Simulation summary

Q: What does r2SCAN give for monoclinic CaGa4 (No. 12)?
A: The 4s orbital population per Ga atom (occupied states) is 1.1, the occupied Ga 4s band center relative to the Fermi level is -6.97 eV, the 4p orbital population per Ga atom (occupied states) is 2.3 and the occupied Ga 4p band center relative to the Fermi level is -3.84 eV.

Measurements on Ag3SbS3 (R3c) find a band gap of 1.84 eV (pyrargyrite, powder, diffuse reflectance spectroscopy).
Task: estimate the HSE06 result for pyrargyrite Ag3SbS3.
Answer: calculated lowest direct bandgap 2.32 eV, calculated energy gap including spin-orbit interaction 1.64 eV and calculated min. direct gap (incl. SOC) 2.18 eV

Task: estimate the r2SCAN+rVV10 result for tetragonal CsCdSb (No. 129).
Answer: V/N 36 Å³ per atom

Task: estimate the r2SCAN result for Y3CoAl (C2/m).
Answer: ΔHf -0.2 eV per atom

Task: estimate the r2SCAN+rVV10 result for monoclinic CsTlInCl3 (No. 12).
Answer: average net Bader charge per Cs atom 0.86 e, average net Bader charge per Tl atom 0.67 e, average net Bader charge per In atom 0.72 e and average net Bader charge per Cl atom -0.75 e

Task: estimate the r2SCAN result for tetragonal Ti5NbFe4 (No. 123).
Answer: average net Bader charge per Ti atom 1.22 e, average net Bader charge per Nb atom -0.60 e and average net Bader charge per Fe atom -1.38 e

Task: estimate the r2SCAN+rVV10 result for Y3InO (P1) (remark: metallic, and in good metals electrons carry most of the heat).
Answer: bulk/shear modulus ratio 1.93, longitudinal acoustic velocity 4.33 km/s, shear sound velocity 2.40 km/s, average acoustic velocity 2.67 km/s, θ_Debye 271 K and minimum lattice thermal conductivity κ_min 0.59 W/m-K

Task: estimate the r2SCAN result for hexagonal Y3Ni2RhIn3 (No. 189).
Answer: N(EF) 0.94 per eV per atom

Task: estimate the r2SCAN+rVV10 result for Co(NH3)6(SeCN)Cl2 (C2/m).
Answer: 1s orbital population per H atom (occupied states) 0.5, occupied H 1s band centre relative to the VBM -7.13 eV, 4p orbital population per Se atom (occupied states) 4.4, occupied Se 4p band centre relative to the VBM -1.29 eV, 3p orbital population per Cl atom (occupied states) 5.7 and occupied Cl 3p band centre relative to the VBM -1.32 eV

Task: estimate the HSE06 result for CaHfO3 (Cmcm).
Answer: calculated band gap Eg 5.7 eV

Q: What does r2SCAN give for orthorhombic NbPdPt (No. 44)?
A: The plasma energy ħω_p is 6.13 eV, the vF,rms is 6.23 ×10⁵ m/s, the product of resistivity and mean free path is 8.39 ×10⁻¹⁶ Ω m², the minimum plasma frequency is 4.06 eV, the ħω_p (max) is 7.74 eV and the ρλ product along the best axis is 5.39 ×10⁻¹⁶ Ω m².

Task: estimate the r2SCAN result for the 119Sn Mössbauer resonance in tetragonal CaIrPdSn2 (No. 129).
Answer: average isomer shift relative to CaSnO3 or SnO2 1.65 mm/s

Q: What does r2SCAN+U shifted to the HSE06 gap give for CrVO3 (P1)?
A: The n(589 nm) at 56° from the b axis is 2.43, the n (λ = 589 nm, E at 28° to a) is 2.46 and the refractive index n for 589 nm light polarised at 18° to the c axis is 2.49.

Q: What does r2SCAN+rVV10 give for Tc3Se4F (P-1)?
A: The ΔHf is -0.9 eV per atom.

Q: What does r2SCAN+U give for rhombohedral MnIn2TiO6 (No. 146)?
A: The convex hull distance ΔE_hull is 54 meV atom⁻¹ and the density is 6.01 g/cm^3.

Q: What does r2SCAN+U+rVV10 give for monoclinic Tl3TiCl6 (No. 14)?
A: The Nv at 300 K is 2.5e+20 cm⁻³, the energy separation to the next valence band of the same spin is 0.00 eV and the depth of the opposite-spin valence-band top below the VBM is 1.14 eV.